DFT results

Q: What does DFT-PBEsol give for Fe1 Nd1 Ni4 (P-6m2) (-3.6% uniaxial strain along [0001])?
A: The magnetic moment per atom is 1.1 μ_B/atom.
Experiment gives unstrained Fe1 Nd1 Ni4 (P6/mmm) a saturation moment per atom of 0.895 μB.

Q: What does DFT-PBEsol give for Co2 Li1 Na1 O4 (C2/m) (remark: doubtful)?
A: The average electron effective mass is 1.30 m_e.

Q: What does rigid-ion Morse (force field) give for cubic perovskite BaZrO3 (+1% uniaxial strain along [111], other dimensions held)?
A: The strain energy E_s is 1.320 meV atom⁻¹ and the uniaxial stress (tension positive) is 2.839 GPa.

Task: estimate the DFT-PBE result for Cu1 N2 Rb1 Ti1 (P-4m2) (remark: doubtful: it includes the strain energy of another functional's geometry).
Answer: ΔH_f -0.5 eV per atom

Task: estimate the optB88-vdW result for Pt3S2Se4 (P-3m1) (-0.75% uniaxial strain along [11-20]) (remark: doubtful).
Answer: DOS within ~0.2 eV of E_F 0.159 states/eV per atom

Q: What does DFT-PBE give for Mn1 O6 Ti2 Zn1 (R3)?
A: The theoretical band gap is 1.2 eV.

Task: estimate the DFT-PBE result for Cl1 Ni3 P1 Y2 (R3m) (-1% uniaxial strain along [0001]).
Answer: DOS within ~0.2 eV of E_F 0.508 states/eV per atom, strain energy E_s 0.218 meV atom⁻¹ and uniaxial stress (tension positive) -0.328 GPa

Q: What does HSE06@PBE give for LiNbO3-type MgSiO3 (-3% uniaxial strain along [0001])?
A: The theoretical minimum direct band gap is 7.280 eV.
Experiment gives unstrained MgSiO3 (enstatite, Pbca) a band gap of 8.8 eV (300 K, normal-incidence specular reflectance).

Q: What does DFT-PBEsol give for Na2SiO3 (Cmc21) (+2.4% biaxial strain in the (010) plane)?
A: The strain energy E_s is 4.751 meV atom⁻¹ and the mean in-plane normal stress in the tension-positive convention is 2.571 GPa.

Task: estimate the HSEsol result for H6 Mg1 Tl2 Zn1 (Fm-3m) (+2.4% biaxial strain in the (110) plane, other dimensions held) (remark: doubtful: the step to a band edge, which was taken from another method's bands, may not hold here).
Answer: theoretical minimum direct band gap 1.573 eV

Q: What does DFT (LDA) give for Ge2SbAsTe5 (P3m1) (+1.6% biaxial strain in the (0001) plane, other dimensions held)?
A: The theoretical band gap is 0.2 eV.

Task: estimate the DFT-PBEsol result for C1 Cr2 (P-3m1).
Answer: ΔH_f -0.1 eV per atom

Task: estimate the DFT-PBEsol result for Al2 As2 B3 P3 (Imm2) (remark: doubtful: the gap is so narrow that the bands may be crossed or inverted).
Answer: theoretical minimum direct band gap 0.068 eV

Task: estimate the GFN1-xTB (tight binding) result for As3 In4 Sb1 (Pmm2).
Answer: ΔE vs. I-42m order 2.473 meV atom⁻¹

Q: What does DFT-PBEsol give for Mo2 W3 (Fmmm) (+1% biaxial strain in the (001) plane)?
A: The mean atomic volume is 16 Å³/atom.

Q: What does DFT-PBEsol give for ScCu3In2O6 (C2/m) (-1.2% biaxial strain in the (001) plane)?
A: The strain energy E_s is 2.572 meV atom⁻¹ and the mean in-plane normal stress in the tension-positive convention is -2.347 GPa.

Q: What does MACE-MPA-0 (machine-learned potential) give for Co2 Rh1 Ru1 (R-3m) (remark: without LO-TO splitting)?
A: The highest Γ-point phonon frequency is 219 cm^-1.

Task: estimate the GFN1-xTB (tight binding) result for Ge1 Sn1 (Pmma) (+2.25% shear strain between [100] and [010]) (remark: without LO-TO splitting).
Answer: highest Γ-point phonon frequency 227 cm^-1

Task: estimate the r²SCAN+rVV10 result for In3Te4 (R-3m) (+2.4% biaxial strain in the (0001) plane, other dimensions held).
Answer: theoretical band gap 0.0 eV

Q: What does HSE06@PBE give for Al1 Ga1 O3 (I4/mcm) (at 16 GPa)?
A: The theoretical band gap is 1.8 eV.
Measurements on Al1 Ga1 O3 (alloy, R-3c) find a band gap of 6.45 eV (film, XPS energy-loss onset).

Task: estimate the vdW-DF-cx result for Br6 P1 Tl3 (Fm-3m) (on the lattice of Cs3PBr6).
Answer: theoretical band gap 1.0 eV

Task: estimate the DFT-PBEsol result for α-NiS (P63/mmc).
Answer: ΔH_f -0.4 eV per atom
In experiments on it, the formation enthalpy is -92.8 kJ/mol (NiAs type, 298 K).

Q: What does MEAM (force field) give for Fe5 Mn2 Ni1 (Amm2)?
A: The mean atomic volume is 12 Å³/atom.

Q: What does EAM (force field) give for L12 AuCu3 (-0.8% biaxial strain in the (001) plane)?
A: The mean atomic volume is 13 Å³/atom.
When unstrained AuCu3 (Pm-3m) is measured, the volume is 13.08 Å³/atom (diffraction).